## NaAlSiTe4 in I-4
vdW-DF-C09 results
second-order elastic constant C13: 12.05 GPa
second-order elastic constant C33: 16.91 GPa
second-order elastic constant C44: 13.25 GPa
Poisson's ratio from the Hill-averaged bulk and shear moduli: 0.256
isotropic aggregate VP: 2.616 km s⁻¹
S-wave velocity of the polycrystalline material: 1.497 km s⁻¹

## C6H2F4O2 in P21/c, +1% biaxial strain in the (010) plane
r²SCAN+D3(BJ) results
maximum first-shell bond length around fluorine: 1.340 Å
strain along the (010) plane normal: -1.305 %

## Co2NiAgAl4 in Pmm2
r²SCAN results
remark: doubtful
E_form: -0.4 eV atom⁻¹

## BaNiSe2O8 in R-3
HSE06 results
remark: doubtful: the result may have an error that comes from the set-up or the analysis
absorption edge at α = 10 μm⁻¹: 7.012 eV
power reflection coefficient at 589 nm: 7.655 %
optical constant n at 589 nm: 1.765
optical constant n at 193 nm: 2.063
extinction coefficient at 193 nm: 0.015

## LiAgAl2Se4 in I-42m
r²SCAN results
conduction-band effective mass: 0.22 m0

## TaAu5 in P4/mmm, -1.5% uniaxial strain along [100]
EAM (force field) results
V/N: 17 Å³/atom

## ZrTaMo6 in Amm2
r²SCAN results
mass density: 10.69 g cm⁻³
mean distance to the closest neighbouring atom: 2.753 Å
lattice parameter a: 4.523 Å
lattice parameter b: 6.417 Å
unit-cell edge length c: 9.080 Å
Mo-site bond distance averaged over the first neighbor shell: 2.917 Å

## Pd5Cu in Cmmm
SOGGA results
density of states N(E) averaged over approximately EF ± 0.2 eV: 1.430 states/eV per atom

## TaCoAl5 in P4/mmm, on the lattice of HfCoAl5
r²SCAN results
mean distance to the closest neighbouring atom: 2.547 Å
⟨dNN⟩ (Ta site, 12-fold coordination): 2.861 Å

## Ni5Sn in C2/m
MACE-MPA-0 (machine-learned potential) results
polycrystalline shear modulus in the Voigt-Reuss-Hill approximation: 67.33 GPa
Hill Young's modulus EH: 178.7 GPa
Poisson's ratio from the Hill-averaged bulk and shear moduli: 0.327
isotropic aggregate VP: 5.302 km s⁻¹
S-wave velocity of the polycrystalline material: 2.687 km s⁻¹
Debye temperature ΘD from the average sound velocity: 389.2 K

## RhIn3 in P42/mnm
MACE-MPA-0 (machine-learned potential) results
V/N: 23 Å³/atom

## C6Cl2N2S4 in P21/c
r²SCAN+D3(BJ) results
theoretical smallest direct gap: 0.975 eV

## Zn2GaPN4 in I-4
r²SCAN results
hole effective mass mh* harmonically averaged over directions: 1.003 m0

## Fe7Co5PtNi in P4mm
N12 results
remark: doubtful: it includes the strain energy of another functional's geometry
E_form: 0.0 eV atom⁻¹

## Cr2NiAu in P4/mmm, +2.4% uniaxial strain along [110]
r²SCAN results
V/N: 14 Å³/atom

## AgAlTiS4 in C2
HSE06 results
⟨dNN⟩ (Ti site, 4-fold coordination): 2.275 Å

## SrVO3 in P21/m
r²SCAN results
net magnetic moment μ: 0.2 Bohr magnetons per atom

## CaBeAsH in P3m1, on the lattice of CaBePH
TASK results
conduction-band effective mass: 0.51 m0

## AuNi2Sn3 in P63/mmc
LDA results
remark: doubtful: it includes the strain energy of another functional's geometry
E_form: -0.2 eV atom⁻¹

## TaNbPtS6 in Cm
SCAN results
theoretical VBM–CBM gap: 0.0 eV

## Na4CdAs2 in R-3m
r²SCAN results
V/N: 28 Å³/atom

## C9H10P2 in P21
r²SCAN+D3(BJ) results
V/N: 11 Å³/atom

## tetragonal CrB
PBEsol results
V/N: 8 Å³/atom
experiment: CrB (Cmcm): volume = 8.55 Å³/atom (diffraction)

## Cu3Al2GaSe6 in C2, on the lattice of Cu3Al2InSe6
r²SCAN0 results
theoretical VBM–CBM gap: 2.4 eV

## CeBiO2Te in P21/m
PBEsol results
⟨dNN⟩ (Ce site, 4-fold coordination): 2.278 Å

## NaAu5Zn in I-4m2, on the lattice of SrAu5Zn
r²SCAN+rVV10 results
remark: doubtful: the k-mesh, or the interpolation on it, may be too coarse
density of states N(E) averaged over approximately EF ± 0.2 eV: 0.242 states/eV per atom

## Ti5Pt3 in P-4m2
r²SCAN results
V/N: 16 Å³/atom

## Co7Ag in Fmm2, +1% biaxial strain in the (001) plane
PBEsol results
theoretical VBM–CBM gap: 0.0 eV

## Cd3HgSe2Te2 in Amm2
r²SCAN results
conduction-band effective mass: 0.05 m0

## Ca2Cu3PdGe2P2 in C2, +2.4% biaxial strain in the (001) plane
PBEsol results
V/N: 17 Å³/atom

## Fe9Al2Ge in P-3m1
HISS results
density of states N(E) averaged over approximately EF ± 0.4 eV: 0.342 states/eV per atom
spin polarization near the Fermi level: -31.66 %
maximum site-projected spin moment: 3.011 Bohr magnetons

## AgCuSnTe3 in P21/m, +1.6% uniaxial strain along [100]
HSE06 results
theoretical VBM–CBM gap: 0.0 eV